First-principles data

ordered Al0.5In0.5As (space group P-3m1, no. 164), under 1 GPa pressure by rVV10 → density of states within about 0.2 eV of the Fermi level 0.455 states/eV per atom
antiperovskite Ca3OPb by DFT (r2SCAN) → shear modulus (Hill average) 50.06 GPa, Young's modulus (Hill average) 116.6 GPa, elastic constant C11 117.3 GPa, elastic constant C12 28.37 GPa, elastic constant C44 54.18 GPa
ordered SnS0.75Se1.25 (space group Cm, no. 8), biaxially strained by -4.5% in the (010) plane by GW (G₀W₀@PBE) (remark: doubtful) → computed band gap 0.49 eV
LaLi3 (space group Pm-3m, no. 221) by DFT-PBEsol → density of states within about 0.2 eV of the Fermi level 1.576 states/eV per atom, mean Fermi velocity 1.415 10⁵ m/s, energy relative to the Fm-3m structure 81.41 meV/atom
thortveitite (Sc2Si2O7) (space group C2/m), +3% biaxial strain in the (001) plane, other dimensions held by DFT-PBE → computed smallest direct gap 4.231 eV
IrPdSi2 (space group Pmn21, no. 31) by DFT (r2SCAN) → energy of formation -0.67 eV/atom
Na2O2Zn (space group Ibam, no. 72) by DFT-PBEsol → mean electron mass 0.29 m_e
ordered Sb2Se0.75Te0.25 (space group P3m1, no. 156) by DFT-PBEsol → volume 28.0 Å³/atom
ordered Zr0.5Ti0.5H (space group Pmmm, no. 47), uniaxial ε_[010] = +3%, ε_⊥ = 0 by SevenNet-0 (machine-learned potential) → energy relative to the unstrained cell 4.869 meV/atom, uniaxial stress, positive in tension 4.251 GPa
IrLaO6Pb2 (space group R-3, no. 148) by MACE-MPA-0 (machine-learned potential) → volume 15.5 Å³/atom
ordered Sn1.5Si0.5C3 (space group R3m, no. 160) by DFT (LDA) → volume 12.8 Å³/atom
Ge2Ni3RuSi2 (space group Pm, no. 6) by DFT-PBEsol → density of states within about 0.2 eV of the Fermi level 0.256 states/eV per atom
Ag2Bi (space group P6/mmm) by PET-OMAD-S (machine-learned potential) (remark: without LO-TO splitting) → top optical phonon 156 cm-1
Cs2FeGaS4 (space group C2, no. 5), biaxially strained by +3% in the (001) plane by WC → net moment 0.00 μB/atom
AuMn (space group C2/m, no. 12), (100)-plane biaxial strain: -1.5%, cell clamped out of plane by DFT-PBE → density of states within about 0.4 eV of the Fermi level 0.767 states/eV per atom, largest spin moment on one atom 3.558 μB; vs experiment: unstrained AuMn (phase not stated): ordered moment 4.6 μB (for Mn, neutron diffraction)
Al6Co2RhRu3 (space group Cmmm, no. 65) by PET-OMat-S (machine-learned potential) (remark: without LO-TO splitting) → top optical phonon 401 cm-1
yttrium fluoride (space group Pm-3m, no. 221) by DFT-PBEsol → shear modulus (Hill average) 30.14 GPa, Young's modulus (Hill average) 80.11 GPa, elastic constant C11 209.7 GPa, elastic constant C12 12.32 GPa, elastic constant C44 9.61 GPa
Hf2O8TaTi (space group Pm, no. 6) by DFT-PBEsol → density 9.113 g/cm³, mean distance to the nearest neighbour 2.022 Å, lattice constant a 5.298 Å, lattice constant b 3.345 Å, lattice constant c 7.604 Å, β of the conventional cell 105.2 °
Ga2InN3 (space group P-3m1, no. 164) by DFT (LDA) (remark: doubtful: the gap is so narrow that the bands may be inverted) → mean electron mass 0.22 m_e
TlBiMo2O6 (space group Pmm2) by DFT (r2SCAN) → volume 13.2 Å³/atom
Ni3TeO6 (space group R3), spins ferromagnetic by DFT-PBEsol → largest spin moment on one atom 1.557 μB; vs experiment: Ni3TeO6 (R3): ordered moment 1.93 μB (for Ni, 1.5 K, neutron powder diffraction)
ordered In0.5Ga0.5N (space group Pmc21, no. 26), -1% [001] uniaxial strain by optB88-vdW → computed smallest direct gap 0.444 eV; vs experiment: In0.5Ga0.5N (alloy, wurtzite, P63mc): band gap 1.75 eV (film, 295 K, optical absorption)
CsS6W2 (space group Fd-3m, no. 227) by DFT-PBE → energy of formation -0.46 eV/atom
Hf2ZrC3 (space group P21/m) by revTPSS (remark: doubtful: it includes the strain energy of another functional's geometry) → energy relative to the P2/m order -0.746 meV/atom